First-principles data

According to PBE+U, VPO5 (space group C2/m) has a volume of 12.2 Å³/atom. When VPO5 (Pnma) is measured, the volume is 11.87 Å³/atom (diffraction).

At the DFT (PBEsol) level, ordered Mg0.25Cd0.75O (space group P3m1, No. 156) shows a formation energy of -1.41 eV/atom.

According to r2SCAN meta-GGA, ordered PdGe0.5Si0.5 (space group Pmn21, No. 31) has a lattice constant a of 3.465 Å, a lattice constant b of 5.746 Å and a lattice constant c of 6.214 Å.

According to DFT-LDA, ordered WHf0.5Ti0.5O4 (space group Cmm2, No. 35) (remark: doubtful: it includes the strain energy of another functional's geometry) has an energy of mixing from WTiO4 and WHfO4 in the P-421m structure of 0.921 meV/atom.

According to optB86b-vdW, the (010) surface of Cd3S2Se (space group Imm2) (12.6 Å film) has an ionization energy of 5.90 eV.

According to r2SCAN meta-GGA, the (110) surface of L10 AuCu (space group P4/mmm) (12.3 Å film) (remark: doubtful: it includes the strain energy of another functional's geometry) has a surface energy of 1.29 J/m2.

According to rSCAN, a (001) slab of B1 scandium phosphide (5.3 Å thick layer) has a work function of 4.24 eV.

At the PBE+rVV10L level, ordered Ge0.125Si0.875 (space group C2/m, No. 12) (remark: doubtful: it includes the strain energy of another functional's geometry) shows a formation energy of 0.01 eV/atom.

According to MACE-MPA-0 (machine-learned potential), AlCuCo (space group I4mm, No. 107) (remark: without LO-TO splitting) has a highest zone-center phonon frequency of 284 cm-1.

At the DFT (PBE) level, the (100) surface of Li2CN2 (space group I4/mmm) (5.6 Å film) shows a surface energy of 0.36 J/m2.

According to DFT (PBEsol), a (10-10) slab of NiAs-type chromium antimonide (space group P63/mmc, No. 194) (3.4 Å thick layer) has a density of states within about 0.2 eV of the Fermi level of 0.866 states/eV per atom, a spin polarisation near the Fermi level of 48.24 % and a largest spin moment on one atom of 3.078 μB.

At the DFT (PBE) level, BiSb (space group R3m) shows a volume of 34.4 Å³/atom.

At the r2SCAN meta-GGA level, a (001) slab of diamond cubic silicon (5.4 Å film with H-terminated surfaces) shows an electron affinity of 3.31 eV.

According to DFT (PBE), a (11-20) surface slab of magnesium silicon arsenide (thickness ≈ 10 Å, indices referred to the ordered cell, P substituted for the outermost As) has an ionization energy of 4.72 eV.

At the DFT (PBE) level, a (110) slab of AlNiRuTa (space group P4mm, No. 99) (6.4 Å thick layer) shows a surface energy of 1.87 J/m2.

At the r2SCAN+rVV10 level, Sn2Tl3CsCl12 (space group P-4m2, No. 115) shows a calculated band gap of 2.88 eV.

At the rVV10 level, a two-dimensional (2D) nanosheet of boron nitride (space group P-6m2, No. 187) (1-layer slab) shows a cleavage energy of 0.39 J/m2.

At the r2SCAN meta-GGA level, a (0001) slab of aluminium sulfide (space group R-3c, No. 167) (5.4 Å thick layer) shows an electron affinity of 3.80 eV.

At the HSE06@PBE level, a two-dimensional (2D) nanosheet of indium monosulfide (space group P63/mmc, No. 194) (3-layer stack) shows an ionization energy of 6.44 eV.

At the r2SCAN meta-GGA level, a neutral Te interstitial in chalcopyrite copper gallium telluride (periodic cell with 32 atoms) shows a calculated widest gap near the Fermi level of 0.572 eV and a calculated gap between filled and empty levels of 0.572 eV. Experiment gives undoped CuGaTe2 (chalcopyrite, I-42d) a band gap of 1.24 eV.

At the DFT (PBE) level, a (11-20) slab of Ca2PI (space group R-3m, No. 166) (4.3 Å thick layer) shows an electron affinity of 2.38 eV.

According to r2SCAN meta-GGA, Pb2Si4C5Ge (space group Cm, No. 8) (remark: doubtful: the cells may differ in a second way, such as a distortion that only some of them made, so their differences needn't come from the stated change) has a mean distance from Pb to its 2 nearest neighbours of 2.409 Å.

According to DFT-LDA, the (11-20) surface of GaAlSb2 (space group R3m) (4.3 Å film) has an ionization energy of 5.16 eV.

According to r2SCAN meta-GGA, a neutral Se-site vacancy in rock-salt magnesium selenide (space group Fm-3m, No. 225) (periodic cell with 54 atoms) has a mean outward shift of the defect site's first shell of neighbours of -0.094 Å and a largest shift of a host atom of 0.094 Å.

According to RPBE, O-site F (4-fold site) in ordered Na0.5Li0.5NbO3 (space group R3, No. 146) (substitution level 1/24) has a calculated widest gap near the Fermi level of 2.773 eV and a calculated gap between filled and empty levels of 0.000 eV.

According to revPBE, ordered BaNCSI0.5Cl0.5 (space group Pm, No. 6) (remark: doubtful: it includes the strain energy of another functional's geometry) has an energy of mixing from BaNCSCl and BaNCSI in the P21/m structure of 11.66 meV/atom.

According to PBE+D3(BJ), Li4Cl3Br (space group R-3m) has a volume of 16.9 Å³/atom.

According to optB88-vdW, Te-site Bi in α-germanium telluride (1-in-16 doping, with +1% equibiaxial strain parallel to (0001)) (remark: doubtful: it includes the strain energy of another functional's geometry) has a substitution energy of 1.28 eV.

According to DFT (PBE), AlInO3 (space group R-3c, No. 167) has a bulk modulus of 138 GPa.

According to MACE-MPA-0 (machine-learned potential), Sn substituting for P (site 2 of 2) in B6N3AsP2 (space group Cm) (1 in 4) has a substitution energy of 4.75 eV.

At the DFT-LDA level, a sheet of BiSbSeTe2 (space group C2/m) (3 layers) shows a calculated band gap of 0.26 eV.

According to SevenNet-l3i5 (machine-learned potential), ZnCdMgO3 (space group P3m1, No. 156) has a shear modulus (Hill average) of 57.21 GPa, a Young's modulus (Hill average) of 152.2 GPa, an elastic constant C11 of 225.7 GPa, an elastic constant C12 of 111.0 GPa, an elastic constant C13 of 101.3 GPa and an elastic constant C33 of 264.1 GPa.